According to r2SCAN meta-GGA, Cu2Zn3Ga3 (R32) has an average volume per atom of 14.3 Å³/atom.
According to GGA-PBEsol, Ba3Sr3Pb2SbGe3 (No. 5) (-2% biaxial strain in the (010) plane) has an average volume per atom of 32.5 Å³/atom.
According to LAK, Cs4MgAs2 (No. 166) has an average volume per atom of 50.0 Å³/atom.
At the MACE-MPA-0 (machine-learned potential) level, Sc2IrCoGa4 (No. 38) shows an average volume per atom of 16.2 Å³/atom.
At the HSE06 hybrid DFT level, In3GaV4O16 (No. 5) shows an average volume per atom of 10.6 Å³/atom.
At the GGA-PBEsol level, Pb3SnS4 (No. 15) (-1% uniaxial strain along [001]) shows an average volume per atom of 25.1 Å³/atom.
At the PET-OMAD-S (machine-learned potential) level, AgZn5 (F-43m) shows an average volume per atom of 14.5 Å³/atom.
According to r2SCAN meta-GGA, In3AlO6 (No. 146) (at 9 GPa) has an average volume per atom of 11.1 Å³/atom.
According to mBEEF, AgHg2GaTe4 (No. 121) (-0.75% biaxial strain in the (001) plane) has an average volume per atom of 32.5 Å³/atom.
At the r2SCAN meta-GGA level, PdS (No. 194) shows an average volume per atom of 16.2 Å³/atom. As measured, PdS (P42/m) has a volume of 17.08 Å³/atom (diffraction).
At the HSE03 level, Pt4Cu2Se3S3 (No. 156) shows an average volume per atom of 18.5 Å³/atom.
According to r2SCAN meta-GGA, Pb2AlTaO6 (No. 123) has an average volume per atom of 12.2 Å³/atom.
According to r2SCAN meta-GGA, palmierite-type Ba3V2O8 has an average volume per atom of 15.9 Å³/atom. When it is measured, the volume is 15.88 Å³/atom (diffraction).
At the SevenNet-0 (machine-learned potential) level, BaSr2Ti3O9 (No. 164) (+1.6% uniaxial strain along [11-20]) shows an average volume per atom of 12.7 Å³/atom.
At the B1WC level, ZnSc2GeN4 (No. 121) shows an average volume per atom of 12.7 Å³/atom.
At the r2SCAN meta-GGA level, RhNiCu3Al5 (No. 99) shows an average volume per atom of 12.8 Å³/atom.
According to rev-vdW-DF2, CrAs2Se6 (No. 146) (+2.4% biaxial strain in the (0001) plane) has an average volume per atom of 26.8 Å³/atom.
According to r2SCAN meta-GGA, Zr4Ti2BSb2 (No. 38) (-1% biaxial strain in the (100) plane) has an average volume per atom of 19.1 Å³/atom.
At the SOGGA level, Pb2Ga2O5 (Immm) shows an average volume per atom of 21.2 Å³/atom.
According to r2SCAN meta-GGA, Co7Pt (No. 225) (+3% biaxial strain in the (001) plane) has an average volume per atom of 11.8 Å³/atom.
According to r2SCAN meta-GGA, Cu7Cd (No. 225) has an average volume per atom of 12.6 Å³/atom.
According to r2SCAN meta-GGA, MgZn2 (C2/c) (+1% biaxial strain in the (001) plane) has an average volume per atom of 16.5 Å³/atom. In the lab, unstrained MgZn2 (P63/mmc) shows a volume of 16.23 Å³/atom (diffraction).
According to r2SCAN meta-GGA, YFe2GeP (I4mm) has an average volume per atom of 14.7 Å³/atom.
According to HSE06 hybrid DFT, NbCrPt6 (No. 187) has an average volume per atom of 15.3 Å³/atom.
According to PET-OMAD-S (machine-learned potential), La4AgAuPb4 (No. 8) has an average volume per atom of 28.7 Å³/atom.
According to PET-OMAD-S (machine-learned potential), KNaAl2Ge2 (No. 99) (at 4 GPa) has an average volume per atom of 20.9 Å³/atom.
At the rev-vdW-DF2 level, 2H-WTe2 (at 3 GPa) shows an average volume per atom of 23.9 Å³/atom.
At the HSE06 hybrid DFT level, CsRb2Au3Sb2 (No. 166) shows an average volume per atom of 35.4 Å³/atom.
At the EAM (force field) level, Fe7Co2 (P-3m1) (+1% biaxial strain in the (0001) plane) shows an average volume per atom of 11.7 Å³/atom.
At the PET-OMat-S (machine-learned potential) level, Pt2CoPdNi4Si4 (No. 38) (-1% biaxial strain in the (001) plane) shows an average volume per atom of 12.3 Å³/atom.
At the r2SCAN+SOC level, RbNaPb2P2 (No. 156) shows an average volume per atom of 30.0 Å³/atom.
At the PET-OMat-S (machine-learned potential) level, HfPd2CoSi4 (No. 6) (remark: doubtful: it relaxed to a cell whose proportions differ from the given one's by over 8%) shows an average volume per atom of 14.9 Å³/atom.